Compound; Symmetry; System; experiment; Theory; Result
monoclinic Sr4CdHgAs4; Cm; +1% isotropic strain within the (001) plane; -; DD-RSH-CAM+SOC; calculated direct band gap 0.858 eV
orthorhombic H5NBr2; Imm2; pressure: 6 GPa; -; SCAN; calculated direct band gap 5.512 eV
orthorhombic BaYCuSe3; Cmcm; -2% isotropic strain within the (001) plane; -; DD-r2SCANH+SOC; calculated direct band gap 2.260 eV
rhombohedral ZnMg3S3Se; R3m; +0.5% isotropic strain within the (11-20) plane; -; r2SCAN+D4; calculated direct band gap 2.779 eV
rhombohedral Li2NbBiO6; R-3; -; -; GGA-PBEsol; calculated direct band gap 1.777 eV
rhombohedral Cd3Zn4Te7; R3m; -; -; r2SCAN+rVV10; calculated direct band gap 1.284 eV
vacancy-ordered double perovskite rubidium hexachlorostannate; Fm-3m; ε_[001] = +1%, uniaxial; unstrained Rb2SnCl6 (Fm-3m): optical gap 4.42 eV (powder, diffuse reflectance); r²SCAN; calculated direct band gap 3.022 eV
rhombohedral Li2TlPBr6; R-3; -; -; optPBE-vdW; calculated direct band gap 2.201 eV
cubic Ba2TiGeO6; Fm-3m; -; -; HSE; calculated direct band gap 4.248 eV
orthorhombic InGa3N4; Pmm2; -; InGa3N4 (alloy, P63mc): band gap 2.55 eV (film, 105 nm, 295 K, optical transmission); HSE; calculated direct band gap 2.063 eV
tetragonal CuBS2; I-42d; [110] axis strained by +1%, remaining dimensions unchanged; CuBS2 (I-42d): optical gap 3.61 eV (at an unstated temperature, by diffuse reflectance, on a powder); HSE; calculated direct band gap 2.781 eV
rhombohedral K2BaSnI6; R3; ε_[11-20] = -1.6%, uniaxial; -; HSE; "calculated direct band gap 3.652 eV; strain energy 0.382 meV per atom; axial stress under uniaxial loading (tensile positive) -0.152 GPa"
hexagonal barium telluride (BaTe); P63/mmc; -; -; HSE; calculated direct band gap 2.379 eV
orthorhombic Be4SO3; Amm2; -2% isotropic strain within the (001) plane; -; HISS; calculated direct band gap 4.778 eV
Y3Ag4InSe8; C2/m; on the lattice of Y3Ag4InS8; -; HSE; calculated direct band gap 1.287 eV
monoclinic PtSeSO8; Cm; +0.8% isotropic strain within the (010) plane; -; HISS; calculated direct band gap 4.642 eV
orthorhombic magnesium niobate (MgNb2O6); Amm2; -; MgNb2O6 (Pbcn): optical gap 4.2 eV (single crystal, 15 K, optical absorption edge); HISS; "calculated direct band gap 6.127 eV; G_VRH 19.92 GPa; isotropic Young's modulus in the Voigt–Reuss–Hill (VRH) scheme 54.09 GPa; VRH Poisson's ratio 0.358; speed of sound (longitudinal, polycrystalline) 5.190 km s⁻¹; vt (polycrystal) 2.443 km s⁻¹"
rhombohedral CdHg3STe3; R3m; -; -; HSE; "calculated direct band gap 0.301 eV; hole effective mass mh* harmonically averaged over directions 0.137 m0"
BeGeN2; I-42d; -; BeGeN2 (Pmc21): band gap 4.9 eV (powder, diffuse reflectance); HSE03; calculated direct band gap 4.286 eV
MgCdTeS; Pm; +3.6% shear strain between [001] and [010]; -; evGW0@r2SCAN; calculated direct band gap 2.342 eV
rhombohedral ScInN2; R3m; [0001] axis strained by +1.5%, remaining dimensions unchanged; -; HSE; calculated direct band gap 2.214 eV
orthorhombic Sc2InGaN4; Cmmm; -; -; HSE; calculated direct band gap 1.756 eV
rhombohedral Sc3SbSe2Te4; R3m; -; -; N12; calculated direct band gap 0.625 eV
monoclinic Na2LaScSeS3; Pm; -; -; optB86b-vdW; calculated direct band gap 1.854 eV
monoclinic CaTlSbBr2Cl4; C2; ε_[001] = -1.5%, uniaxial; -; r²SCAN; calculated direct band gap 3.399 eV
trigonal silver dicyanamide; P3121; ε_[1-100] = +3%, uniaxial; -; LC-ωPBE+SOC; calculated direct band gap 9.700 eV
tetragonal InGa3P2Sb2; P-4m2; in the unit cell of InGa3P2As2; -; HSE; calculated direct band gap 0.649 eV
tetragonal Ga2Al3N5; I4/mmm; strained +3.6% in shear between [110] and [001]; Ga2Al3N5 (alloy, P63mc): band gap 5.0 eV (film, 10 K, band-edge photoluminescence peak); TASK; calculated direct band gap 4.038 eV
monoclinic Li3BrICl; Cc; -0.75% isotropic strain within the (100) plane; -; evGW@r2SCAN; calculated direct band gap 7.576 eV
cubic lead monoxide (PbO); P213; -; PbO (P4/nmm): smallest direct gap 2.84 eV (300 K, optical absorption); HSE; calculated direct band gap 3.201 eV
Mg2Pb2SnS5; R3m; +2.4% uniaxial strain along [0001]; -; HSE; "calculated direct band gap 1.391 eV; strain energy 3.320 meV per atom; axial stress under uniaxial loading (tensile positive) 2.006 GPa"
trigonal BaCa2Br6; P-31m; ε_[0001] = -1.2%, uniaxial; -; HSE; "calculated direct band gap 5.872 eV; strain energy 0.219 meV per atom; axial stress under uniaxial loading (tensile positive) -0.155 GPa"